crystal	symmetry	system	method	remark	result	experiment
LaY2Co4In2	C2/m	-	r2SCAN	-	average of the 5 shortest interatomic distances from the In site 2.678 Å	-
InBP$_{2}$	P3m1, trigonal	-	PET-OMat-S (machine-learned potential)	-	formation energy 0.13 eV per atom	-
Zr$_{3}$Pt$_{2}$Si$_{4}$	C2/m, monoclinic	(010) biaxial strain, ε = -0.75%	LDA	-	density of states N(E) averaged over approximately E$_{F}$ ± 0.2 eV 0.300 states/eV per atom	-
CrV$_{3}$P$_{4}$	Pm, monoclinic	(001) biaxial strain, ε = -1%	PBEsol+DMFT	-	largest lasting magnetic moment of any d shell in the paramagnetic regime 0.319 μB; instantaneous d-shell moment (maximum over sites) 1.978 μB; effective mass enhancement 1.318	-
Sr$_{2}$Ca$_{2}$Sb$_{2}$Se	I4/mmm, tetragonal	-	HSE06	-	lattice parameter along the a axis 5.324 Å; unit-cell parameter c 17.23 Å; volumetric mass density 3.930 g/cm3; mean nearest-neighbour distance 2.964 Å	-
NiO	R$\bar{3}$m, rhombohedral	+1.5% [1$\bar{1}$00] uniaxial strain	HSE06	doubtful: the k-points may have missed a band edge, or a crossing of bands	theoretical VBM–CBM gap 4.67 eV	unstrained NiO (R-3m): band gap = 4.0 eV (powder, O K-edge x-ray emission and absorption)
HfSc2Cu	P4/mmm	-	MS-PBEl	-	density of states N(E) averaged over approximately E$_{F}$ ± 0.2 eV 1.059 states/eV per atom	-
Rh5Ag3	Pmm2	-	MACE-MPA-0 (machine-learned potential)	-	formation energy 0.27 eV per atom	-